DFT results

We ran HSE06 on Zn5Ga12O2N14 (space group Pnnm) and found that its calculated band gap is 1.94 eV.
When NiIn2O4 (space group P4_122) is calculated with r²SCANh, the calculated band gap is 1.74 eV.
We ran r²SCANh on MgGa2SiAs4 (space group I-42m) and found that its calculated band gap is 1.69 eV.
When ThPaGeTe (space group P4/nmm) is calculated with HSE06, the calculated band gap is 0.00 eV.
When CdAu2SiS4 (space group P-4) is calculated with HSE06, the calculated band gap is 3.70 eV.
We ran HSE06 on SnO2 (space group I4/m) and found that its calculated band gap is 3.75 eV. As measured, SnO2 (rutile, P42/mnm) has a band gap of 3.7 eV.
When BeV4Se7S (space group R3m) is calculated with r²SCAN, the calculated band gap is 0.43 eV.
We ran r²SCAN+rVV10 on LiIn3GaP3TeS (space group Imm2) and found that its calculated band gap is 0.64 eV.
We ran DD-r²SCANH with spin-orbit coupling on CaCd2P2 (space group P-3m1) and found that its calculated band gap is 1.78 eV. Experimentally, it has a band gap of 1.58 eV (powder, photoluminescence).
We ran an optimally tuned hybrid with spin-orbit coupling on CuAu-type In0.5Ga0.5P and found that its calculated band gap is 1.73 eV. In the lab, In0.5Ga0.5P (alloy, F-43m) shows a band gap of 1.9 eV (295 K).
When Ag6O8(SO4) (space group F-43m) is calculated with HSE06, the calculated band gap is 0.97 eV.
When BeGeN2 (space group P-42c) is calculated with evGW0, the calculated band gap is 5.18 eV. Measurements on BeGeN2 (Pmc21) find a band gap of 4.9 eV (powder, diffuse reflectance).
When Hg6CdAs4Br6 (space group Pa-3) is calculated with HSE06, the calculated band gap is 2.46 eV.
We ran r²SCAN on Sr4V2O4(Se2O5)(SeO3)4 (space group Fdd2) and found that its calculated band gap is 3.00 eV. In the lab, it shows a band gap of 2.66 eV (powder, UV-vis diffuse reflectance).
We ran HSE06 on PbBe15O16 (space group P3) and found that its calculated band gap is 5.08 eV.
We ran HSE06 on MgAlAsSe (space group R3m) and found that its calculated band gap is 2.74 eV.
We ran HSE06 on SnSe (tin monoselenide) (space group P2_1/m) and found that its calculated band gap is 0.71 eV. As measured, SnSe (Pnma) has a band gap of 0.88 eV (polycrystal, 95% dense, UV-Vis-NIR reflectance).
We ran HSE06 on Pb4Zr3TiO12 (PZT 75/25) (space group R3m) and found that its calculated band gap is 4.02 eV.
We ran HSE06 on Gd2MgBe2Si2O10 (space group P2_1/c) and found that its calculated band gap is 6.66 eV.
We ran r²SCAN on V2Mo2C3 (space group C2/m) and found that its calculated band gap is 0.00 eV.
We ran HSE06 on Ti2O3F2 (space group C2) and found that its calculated band gap is 4.24 eV.
We ran r²SCANh on Zn4Te3S (space group Pmc21) and found that its calculated band gap is 2.37 eV.
We ran r²SCAN on CsCuSiS4 (space group I4/mcm) and found that its calculated band gap is 1.14 eV.
When CAsOF7 (space group P2_1/c) is calculated with rev-vdW-DF2, the calculated band gap is 4.96 eV.